r2SCAN gives BiAsO4 (I4_1/amd) a mean atomic volume of 14.3 Å^3/atom. In the lab, BiAsO4 (P21/c) shows a volume of 13.35 Å³/atom (diffraction).

MACE-MPA-0 (machine-learned potential) gives LaCu2As2 (P-3m1) a mean atomic volume of 20.4 Å^3/atom.

SOGGA11 predicts that Ga5N4P (R3m) has a mean atomic volume of 12.9 Å^3/atom.

PBEsol predicts that V8Cr (I4/mmm) has a mean atomic volume of 12.7 Å^3/atom.

MACE-MPA-0 (machine-learned potential) predicts that ordered Hf0.5Zr0.5Zn2 (Immm) has a mean atomic volume of 17.1 Å^3/atom.

r2SCAN+rVV10 gives CS2 (P4_2/mnm) a mean atomic volume of 26.2 Å^3/atom.

PET-MAD-S 1.6 (machine-learned potential) predicts that InGeP (P6_3mc) has a mean atomic volume of 22.2 Å^3/atom.

LDA predicts that SrLi2Pt (Cmcm) has a mean atomic volume of 21.2 Å^3/atom.

rev-vdW-DF2 gives SeO3 (P-42_1c) a mean atomic volume of 15.3 Å^3/atom. Measurements on it find a volume of 15.32 Å³/atom (diffraction).

PET-OMat-S+D3(BJ) (machine-learned potential) gives CdGa2SnAs4 (I-42m) a mean atomic volume of 25.6 Å^3/atom.

PBEsol gives CsRbNa2Cd2O4 (C2) (+2.4% biaxial strain in the (001) plane) a mean atomic volume of 18.9 Å^3/atom.

r2SCAN predicts that CaIn2GeO6 (R-3) has a mean atomic volume of 13.3 Å^3/atom.

PBEsol predicts that Ga6NP4As (P3m1) (at 7.5 GPa) has a mean atomic volume of 17.7 Å^3/atom.

PBEsol predicts that Cs6OSe2 (P-3m1) (at 1.5 GPa) has a mean atomic volume of 34.4 Å^3/atom.

SevenNet-0 (machine-learned potential) gives eta2-AlCu (C2/m) a mean atomic volume of 14.0 Å^3/atom. In experiments on AlCu (C2/m), the volume is 14.03 Å³/atom (diffraction).

PBEsol gives Sr2AgBi (Fm-3m) a mean atomic volume of 30.9 Å^3/atom.

PET-MAD-S 1.6 (machine-learned potential) predicts that CdZrF6 (R-3) (remark: doubtful: it relaxed to a cell whose proportions differ from the given one's by over 8%) has a mean atomic volume of 16.5 Å^3/atom.

PBEsol gives ordered ZnSe0.5Te0.5 (Cm) a mean atomic volume of 25.1 Å^3/atom.

PBEsol gives SrPtGa2Pb (I4mm) (at 10 GPa) a mean atomic volume of 20.5 Å^3/atom.

PBEsol predicts that HfSiCSn (Pmm2) has a mean atomic volume of 18.4 Å^3/atom.

r2SCAN gives Pt3Cu7 (Cm) a mean atomic volume of 12.8 Å^3/atom.

HSE06 gives RhNi3Al4 (P4/mmm) a mean atomic volume of 12.1 Å^3/atom.

HSE06 predicts that Ag5Au2 (I4/mmm) (-1% biaxial strain in the (100) plane) has a mean atomic volume of 17.4 Å^3/atom.

r2SCAN+D3(BJ)-ATM predicts that Mg2La2Sb2C (I4/mmm) has a mean atomic volume of 24.9 Å^3/atom.